Simulation summary

tetragonal bilayer strontium ruthenate
functional: PET-OMat-S (machine-learned potential)
volume: 13.4 Å³/atom
measured: volume 12.96 Å³/atom (diffraction)

phenacite-type germanium nitride
functional: PBE
volume: 12.7 Å³/atom

rock-salt sodium iodide, -4.5% uniaxial strain along [111]
functional: PBE+D3
volume: 32.4 Å³/atom
measured: unstrained NaI (Fm-3m): volume 33.90 Å³/atom (diffraction)

ordered Si₀.₂₅Ge₀.₇₅ (space group P6̄m2)
functional: GFN1-xTB (tight binding)
volume: 23.7 Å³/atom

Pb₇C (space group Amm2)
functional: PW91
volume: 34.0 Å³/atom

CoNi3W8 (space group Pm-3m)
functional: SevenNet-0 (machine-learned potential)
volume: 15.9 Å³/atom

MoVSi2 (space group Cmmm)
functional: PET-OMat-S (machine-learned potential)
volume: 13.7 Å³/atom

SiC (space group P63/mmc)
functional: PBE
volume: 8.5 Å³/atom
measured: SiC (R3m): volume 10.33 Å³/atom (diffraction)

iron platinum (space group Imm2)
functional: MEAM (force field)
volume: 13.4 Å³/atom
measured: FePt (P4/mmm): volume 13.70 Å³/atom (diffraction)

CoCu₂ (space group I4/mmm), +1% biaxial strain in the (110) plane
functional: MACE-MPA-0 (machine-learned potential)
volume: 11.7 Å³/atom

In₂GaAl₃P₂N₄ (space group P1), +3.6% biaxial strain in the (001) plane
functional: PBE
volume: 15.9 Å³/atom

Pt₆ZnSn (space group P4/mmm), +2.4% uniaxial strain along [001]
functional: PBE
volume: 16.0 Å³/atom